DFT results

At the r²SCAN level, tungsten-site tantalum (TaW) in WTiSiGe (space group Pmm2) (substituted fraction x = 1/8) shows a mean density of states in a window of roughly ±0.4 eV centred on E_F of 0.424 states/eV per atom.
At the r²SCAN level, MgZn2CdO4 (magnesium zinc cadmium oxide) (space group Pm) shows a mean atomic volume of 13 A^3/atom.
At the PET-OMat-S (machine-learned potential) level, GeBiSbTe4 (space group P2) shows an E_f of -0.1 eV per atom.
At the PBE level, the (100) surface of D023-ZrGa3 (space group I4/mmm) (6.0 Å film) shows a mean density of states in a window of roughly ±0.2 eV centred on E_F of 0.425 states/eV per atom.
When Zr (Im-3m) is measured, the volume is 23.72 Å³/atom (diffraction). At the PBEsol level, face-centered cubic Zr shows a mean atomic volume of 22 A^3/atom.
According to LDA, lead-site bismuth (BiPb) (site 2 of 2) in Pb2ZrTiO6 (lead zirconium titanium oxide) (space group P4mm) (substituted fraction x = 1/8) (remark: doubtful: it includes the strain energy of another functional's geometry) has a substitutional energy of 1.3 eV.
Experimentally, ZnSe0.5Te0.5 (alloy, F-43m) has a band gap of 2.12 eV. According to HSE06@PBE, Zn2SeTe (space group P3m1) has a computed band gap of 1.4 eV.
At the r²SCAN level, GaAlNAs (space group P222_1) shows a bulk modulus B of 112 GPa.
According to PBE, substitutional hafnium (HfFe) in α-Fe (Hf doping level: 6.25%) has a unit-cell edge length a of 2.889 Å, a mean dopant–neighbour distance over the 8 closest atoms of 2.575 Å and a volumetric strain based on volume per atom of 4.949 %.
According to r²SCAN, a neutral Ga-on-P antisite in zinc-blende GaP (space group F-43m) (32-atom cell) has an avg. 1NN radial relaxation around the defect (+ outward, − inward) of 0.063 Å and a largest host-atom relaxation distance of 0.063 Å.
According to PBE, the (100) surface of CoNiSi4 (space group C2/m) (12.3 Å film) has a mean density of states in a window of roughly ±0.2 eV centred on E_F of 0.262 states/eV per atom.
As measured, the (001) surface of TiC (Fm-3m) has a work function of 3.8 eV ((001) face, experiment quoted from Oshima et al.). According to LDA, rock-salt TiC(001) (film thickness 6.4 Å) has a work function of 4.8 eV.
According to revPBE, a (0001) film of TaSi2 (tantalum silicide) (~9 Å thick) has a work function of 4.1 eV.
According to AM05, a sheet of GaBi2SbTe6 has a conduction band minimum below the vacuum level of 4.8 eV.
According to PBEsol, In (space group Im-3m) has a mean density of states in a window of roughly ±0.2 eV centred on E_F of 0.470 states/eV per atom and a mean Fermi velocity ⟨v_F⟩ of 14.89 10⁵ m/s.
In the lab, SiS2 (I-42d) shows a volume of 21.34 Å³/atom (diffraction). According to PET-OMat-S (machine-learned potential), tetragonal SiS2 has a mean atomic volume of 23 A^3/atom.
At the r²SCAN level, a Ba substitutional on Th in CaBe2Ge2-type ThNi2P2 (25% Ba) shows a unit-cell edge length a of 4.125 Å, a cell parameter along the c axis of 9.107 Å, a mean dopant–neighbour distance over the 18 closest atoms of 3.192 Å and a volumetric strain based on volume per atom of 2.583 %.
When Ni (Fm-3m) is measured, the volume is 10.94 Å³/atom (293 K, diffraction). At the PBEsol level, fcc Ni shows a mean atomic volume of 10 A^3/atom.
At the SCAN level, HgCdSeTe(11-20) (space group R3m) (film thickness 4.6 Å) shows an ionization potential of 5.6 eV.
According to LDA, a sheet of NbWTe4 (niobium tungsten telluride) (at an in-plane biaxial strain of +3%) has a work function of 5.3 eV.
When bulk GaSb (F-43m) is measured, the band gap is 0.8 eV (80 K, optical absorption edge). At the r²SCAN level, cubic GaSb(110) (film thickness 11.0 Å) shows a computed E_g (direct) of 1.032 eV.
According to PBE, a (010) film of YScInN3 (about 7 Å thick (on the ordered crystal's own axes), with Al for the outermost Y) has an avg. NN distance r_NN of 2.173 Å, a geometric thickness (center to center of the outermost atoms) of 4.656 Å and a minimum distance d_min from a substitution site to any atom in the rest of the slab of 1.979 Å.
According to r²SCAN, TaW2N3 (tantalum tungsten nitride) (space group R32) (remark: doubtful: it includes the strain energy of another functional's geometry) has a ΔE_mix vs. P-6m2 WN and P-6m2 TaN of -3.938 meV per atom.
At the PBE level, half-Heusler ZrPtSn(110) (film thickness 6.8 Å) shows a surface energy per unit area of 1.7 J/m2.
According to LDA, NaAg2SbS4 (space group I-42m) has a CBM effective mass of 0.13 m_e.
According to PBE, substitutional lead (PbGa) in Ga-I (doped with 25% lead and biaxially strained by +2.4% in the (100) plane) has a unit-cell edge length a of 5.318 Å, a b of 7.944 Å, a cell parameter along the c axis of 4.685 Å, a mean dopant–neighbour distance over the 7 closest atoms of 2.995 Å and a volumetric strain based on volume per atom of 18.03 %.
According to PBE+D3(BJ), nitrogen-site carbon (CN) in gamma-Ge3N4 (substituted fraction x = 1/16) (remark: doubtful: it includes the strain energy of another functional's geometry) has a substitutional energy of 3.2 eV.
At the PBE level, a neutral tellurium-on-tungsten antisite defect (TeW) in a sheet of WTe2 (tungsten telluride) (36-atom host supercell, W-rich regime) (remark: doubtful: it includes the strain energy of another functional's geometry) shows a formation energy of 3.6 eV.
At the r²SCAN level, rock-salt AlN(001) (film thickness 12.2 Å) (remark: doubtful: it includes the strain energy of another functional's geometry) shows a surface energy per unit area of 1.6 J/m2.
According to r²SCAN, the (001) facet of Mg3Zn2O5 (magnesium zinc oxide) (space group Immm) (film thickness 22.5 Å) has a conduction band minimum below the vacuum level of 2.5 eV.
According to r2SCAN+rVV10, a neutral boron-on-phosphorus antisite defect (BP) in cristobalite-like BPO4 (30-atom supercell) has a net spin magnetization integrated over the cell of 2 Bohr magnetons and a largest local magnetic moment (spin contribution) of 0.413 Bohr magnetons.
According to PBE, a sheet of TaSn2S5Se has a computed band gap of 0.0 eV.